crystal	space group	case	experimental value	functional	calculated largest energy gap near the Fermi level [eV]	calculated energy separation between the highest filled and lowest empty states [eV]
InGaP2	Pmn2_1, #31	point defect Si_Ga, 1-in-8 doping, with -2.25% equibiaxial strain parallel to (001)	undoped Ga0.5In0.5P (alloy, F-43m): band gap = 1.9 eV (298 K, direct, random alloy (disordered Ga/In))	r2SCAN+rVV10	1.237	0.000
zinc-blende AlN	-	neutral point defect N_i, simulation box of 54 atoms	undoped AlN (zincblende, F-43m): band gap = 5.34 eV	PBE+D4	1.090	0.858
Cd3SeTe2	P3m1	-	-	PBE0@PBE	1.730	1.730
InGaZnO4	R3m, #160	point defect Cd_Ga, on 1 of 4 sublattice sites	undoped InGaZnO4 (R-3m): band gap = 3.27 eV (powder, optical gap)	r2SCAN	1.452	0.000